Formula  Space group  Functional  Remark  Bulk modulus [GPa]  experiment
FeMo  Pm-3m  GGA-PBE  -  217  -
Ba3CaBr8  Pm-3m  GGA-PBE  -  26  -
Ba2InSbO6  P4/mmm, tetragonal  r²SCAN  -  139  -
In4AlGa3N7Sb  Pm, monoclinic  PET-MAD-S 1.6 (machine-learned potential)  -  135  -
TaSi2  I4/mmm, tetragonal  GGA-PBEsol  -  192  TaSi2 (P6422): bulk modulus = 192.5 GPa (295 K, resonant ultrasound spectroscopy)
AlYO3  P3m1, trigonal  MACE-MPA-0 (machine-learned potential)  doubtful: it relaxed to a cell whose proportions differ from the given one's by over 8%  83  AlYO3 (Pnma): bulk modulus = 192 GPa (isothermal equation of state from diffraction to 8.8 GPa)
MgGeO3 ilmenite  -  DFT-LDA  -  191  bulk modulus = 187 GPa (ilmenite structure, isothermal, pressure derivative assumed 4, static compression)
SrPbSe2  R-3m  MACE-MPA-0 (machine-learned potential)  -  41  -
rocksalt BaTe  Fm-3m, cubic  DFT-LDA  -  35  bulk modulus = 29.4 GPa
Fe2Co3Ni3  P4mm, tetragonal  EAM (force field)  -  160  -
Al4PAs3  Pmm2, orthorhombic  GGA-PBE  -  71  -
cubic CaTiO3  Pm-3m  revTPSS  -  183  CaTiO3 (perovskite, Pnma): bulk modulus = 177 GPa (adiabatic aggregate value)
wurtzite CdSe  P63mc  GGA-PBEsol  -  52  bulk modulus = 53 GPa
YGaO3  C2/m, monoclinic  GGA-PBEsol  -  151  -
MnPdTi2O6  R3, rhombohedral  PET-OMat-S (machine-learned potential)  -  160  -
GaInNAs  P3m1, trigonal  PET-MAD-S 1.6 (machine-learned potential)  -  90  -